First-principles data

With optB88-vdW, we obtain for Ag8Sn3 [#12] a DOS near EF (about ±0.4 eV) of 0.307 states/eV per atom.

Calculations on a 2D sheet of LaTlI [#164] (1-layer-thick film) with HSE06+D3 yield an E_vac − E_VBM of 4.19 eV.

With PBEsol+DMFT, we obtain for Fe-site Co (Co(Fe)) in FeIr7 [#139] (1 out of 4) a largest long-lived d-shell local moment in the paramagnetic state of 1.405 μ_B and a max. d-shell μ_inst of 2.274 μ_B.

With r2SCAN, we obtain for Se-site Te (Te(Se)) in La5CSe4 [#79] (1 out of 12) a DOS near EF (about ±0.4 eV) of 0.466 states/eV per atom.

With PBEsol, we obtain for the (110) surface of YScInAl [F-43m] (10.0 Å film) an electron work function of 3.50 eV.

With PBEsol, we obtain for the (111) surface of Sc2Rh6B [Fm-3m] (13.7 Å film) a DOS near EF (about ±0.2 eV) of 0.867 states/eV per atom.

With r2SCAN, we obtain for YTiGe [#139] an a of 4.057 angstrom and a lattice parameter c of 15.44 angstrom. In the lab, it shows a = 4.049, c = 15.258 Å (diffraction).

Calculations on Pb substituting for In in In2SnO5 [Cmcm] (1 in 8) with SOGGA11 (remark: doubtful: it includes the strain energy of another functional's geometry) yield a substitution energy of 2.10 eV.